We ran DFT-r2SCAN on the RhGa4(110) surface (No. 114) (d_slab = 10.5 Å) and found that its DOS within ~0.2 eV of E_F is 0.273 states/eV per atom.
When the TaFeGe(010) surface (No. 62) (d_slab = 7.6 Å) is calculated with DFT-r2SCAN, the DOS within ~0.2 eV of E_F is 0.566 states/eV per atom, the spin polarisation near the Fermi level is -1.68 % and the largest single-site spin moment (m_max) is 2.751 μ_B.
When a substitutional indium impurity at the tin site in SnGeSi4 (No. 164) (1-in-6 replacement) is calculated with DFT (LDA), the DOS within ~0.4 eV of E_F is 0.109 states/eV per atom.
We ran DFT-HSE06 on alpha-silver aluminum oxide and found that its theoretical E_g is 2.84 eV. Measurements on AgAlO2 (R-3m) find an optical gap of 3.6 eV (powder, diffuse reflectance).